DFT results

crystal  symmetry  system  measured  functional  volume [Å³/atom]
ThSi2-type yttrium disilicide  I41/amd  +1.5% biaxial strain in the (110) plane  unstrained YSi2 (P6/mmm): volume 17.71 Å³/atom (diffraction)  r2SCAN+SOC  19.6
Si1 Ta1 Ti1  I4/mmm  -  -  r2SCAN+SOC  15.5
Mg1 Pd1 Si2 Y1  F222  -  -  vdW-DF3-opt2  17.7
Ag1 Pd1 Sc2  Immm  -  -  PBEsol  18.3
Be1 Hg3 S4  I-42m  -  -  r2SCAN+D3(BJ)-ATM  22.2
Be1 C1 N2  I-42d  at 6 GPa  -  PBEsol  8.7
Al6 In1 P7  R3m  -  -  PET-OMat-S+D3(BJ) (machine-learned potential)  20.9
Ge1 Si2  Imma  -  -  LDA  20.5